{"compound": "VTiCN", "space_group": "R3m", "system": "uniaxially strained by +2.4% along [0001], zero transverse strain", "method": "r2SCAN meta-GGA", "mean distance to the nearest neighbour [Å]": 2.100, "shortest distance from V to its first shell of neighbours [Å]": 2.070, "longest distance from V to its first shell of neighbours [Å]": 2.136}
{"compound": "KSr2AsI2", "space_group": "P-6m2", "system": "with the lattice vectors of RbSr2AsI2", "method": "DFT (PBEsol)", "lowest optical phonon at the zone centre (negative if imaginary) [cm⁻¹]": 40.22}
{"compound": "Tl2LiBiCl6", "space_group": "P4/mmm", "method": "revPBE", "remark": "doubtful: it includes the strain energy of another functional's geometry", "energy of formation [eV per atom]": -1.09}
{"compound": "4H-GeC", "space_group": "P63mc", "system": "+1% biaxial strain in the (0001) plane", "method": "LDA+SOC", "mean electron mass [electron masses]": 0.35}
{"compound": "CuZnO2", "space_group": "R3m", "method": "DFT-LDA", "remark": "doubtful: it includes the strain energy of another functional's geometry", "energy relative to the P-4m2 order [meV/atom]": -27.76}
{"compound": "CoRhAl2", "space_group": "P4/mmm", "method": "PET-OMat-S (machine-learned potential)", "shear modulus (Hill average) [GPa]": 97.53, "Young's modulus (Hill average) [GPa]": 247.9, "elastic constant C11 [GPa]": 270.6, "elastic constant C12 [GPa]": 139.9, "elastic constant C13 [GPa]": 127.1, "elastic constant C33 [GPa]": 293.7}
{"compound": "Hf3TaSe7Te", "space_group": "P3m1", "system": "-3% uniaxial strain along [0001]", "method": "rVV10", "density of states within about 0.4 eV of the Fermi level [states/eV per atom]": 0.295, "energy relative to the unstrained cell [meV/atom]": 3.522, "uniaxial stress, positive in tension [GPa]": -1.541}
{"compound": "t-ZrO2", "method": "DFT (PBEsol)", "mean electron mass [electron masses]": 0.76}
{"compound": "spinel Si3N4", "system": "+0.5% biaxial strain parallel to (001)", "method": "DFT (PBE)", "remark": "without LO-TO splitting", "top optical phonon [cm⁻¹]": 927, "lab value": "unstrained Si3N4 (P63/m): highest zone-centre phonon = 1047 cm⁻¹ (Raman)"}
{"compound": "alpha-quartz SiO2", "space_group": "P3_121", "method": "DFT (PBEsol)", "lattice constant a [Å]": 4.958, "lattice constant c [Å]": 5.453, "density [g/cm³]": 2.578, "mean distance to the nearest neighbour [Å]": 1.621, "shortest distance from O to its first shell of neighbours [Å]": 1.621, "longest distance from O to its first shell of neighbours [Å]": 1.625, "lab value": "a = 4.903, c = 5.393 Å (quartz), density = 2.65 g/cm³ (β-quartz (low-temperature form, trigonal), 293 K)"}
{"compound": "W2Mo2S3Te5", "space_group": "Pm", "system": "-1.5% [100] uniaxial strain", "method": "DFT-LDA", "hole mass (harmonic mean over directions) [m_e]": 2.628}
{"compound": "Al2B2N3As", "space_group": "P-6m2", "method": "rev-vdW-DF2", "volume [Å³ per atom]": 15.8}
{"compound": "GaAl3N4", "space_group": "Cm", "system": "-1% biaxial strain in the (001) plane", "method": "PBE+D3", "volume [Å³ per atom]": 10.6}
{"compound": "Cu2GaAlO4", "space_group": "P-3m1", "method": "DFT (PBEsol)", "mean electron mass [electron masses]": 0.52}
{"compound": "CdZnGa4O8", "space_group": "F-43m", "method": "SevenNet-0 (machine-learned potential)", "shear modulus (Hill average) [GPa]": 54.03, "Young's modulus (Hill average) [GPa]": 146.1, "elastic constant C11 [GPa]": 204.6, "elastic constant C12 [GPa]": 144.0, "elastic constant C44 [GPa]": 79.54}
{"compound": "SnPbGe2", "space_group": "P-4m2", "system": "-1% uniaxial strain along [001]", "method": "DFT (PBEsol)", "volume [Å³ per atom]": 29.8}
{"compound": "HfSnS3Se", "space_group": "Cm", "system": "-2% biaxial strain parallel to (001)", "method": "rev-vdW-DF2", "remark": "doubtful", "density of states within about 0.2 eV of the Fermi level [states/eV per atom]": 0.168}
{"compound": "C3Si5", "space_group": "Pm", "method": "LAK", "density of states within about 0.2 eV of the Fermi level [states/eV per atom]": 0.134}
{"compound": "anatase HfO2", "space_group": "I4_1/amd", "system": "-3% equibiaxial strain in (001), other strain components zero", "method": "PBE0@PBE", "computed band gap [eV]": 7.26, "lab value": "unstrained HfO2 (amorphous): band gap = 5.7 eV (electron energy loss spectroscopy)"}
{"compound": "MoAg", "space_group": "R-3m", "method": "PW91", "density of states within about 0.2 eV of the Fermi level [states/eV per atom]": 0.780, "energy relative to the Cmmm structure [meV/atom]": 7.25}
{"compound": "YIn2N3", "space_group": "P-3m1", "method": "DFT (PBE)", "lowest optical phonon at the zone centre (negative if imaginary) [cm⁻¹]": 92.99}
{"compound": "TiSi3C4", "space_group": "P3m1", "method": "DFT-LDA", "remark": "without LO-TO splitting", "top optical phonon [cm⁻¹]": 864}
{"compound": "Zr4WC5", "space_group": "R-3m", "system": "+3% uniaxial strain along [0001], other dimensions held", "method": "MACE-MPA-0 (machine-learned potential)", "energy relative to the unstrained cell [meV/atom]": 17.95, "uniaxial stress, positive in tension [GPa]": 14.48}
{"compound": "IrCo4Ni2", "space_group": "Cm", "method": "DFT-LDA", "volume [Å³ per atom]": 10.7}
{"compound": "InGaAl2N4", "space_group": "I-4", "method": "DFT (PBE)", "volume [Å³ per atom]": 12.1}
{"compound": "Cd3STe2", "space_group": "P3m1", "method": "DFT (PBE)", "shear modulus (Hill average) [GPa]": 13.51, "Young's modulus (Hill average) [GPa]": 36.26, "elastic constant C11 [GPa]": 59.18, "elastic constant C12 [GPa]": 28.79, "elastic constant C13 [GPa]": 25.83, "elastic constant C33 [GPa]": 65.69}
{"compound": "MoB2", "space_group": "P6_3/mmc", "system": "+0.75% [1-100] uniaxial strain", "method": "r2SCAN meta-GGA", "computed band gap [eV]": 0.00, "lab value": "unstrained MoB2 (hexagonal, P6/mmm): band gap = 0 eV (metallic, no gap)"}
{"compound": "Hf5NbC6", "space_group": "C2/m", "system": "+1.2% biaxial strain in the (001) plane", "method": "r2SCAN meta-GGA", "density of states within about 0.4 eV of the Fermi level [states/eV per atom]": 0.166, "energy relative to the unstrained cell [meV/atom]": 6.268, "mean in-plane stress, positive in tension [GPa]": 6.885}
{"compound": "GaAlPSb", "space_group": "P3m1", "method": "MS2", "energy of formation [eV per atom]": -0.25}
{"compound": "Fe7PtPd6", "space_group": "P4/mmm", "method": "DFT (PBE)", "density of states within about 0.4 eV of the Fermi level [states/eV per atom]": 0.713, "spin polarisation near the Fermi level [%]": -56.66, "largest spin moment on one atom [μB]": 2.957}
{"compound": "LiAu7O4", "space_group": "C2/m", "method": "SevenNet-l3i5 (machine-learned potential)", "bulk modulus [GPa]": 81}
{"compound": "KH2N", "space_group": "I-4", "system": "at p = 2 GPa", "method": "HSE06@PBE", "computed band gap [eV]": 3.24}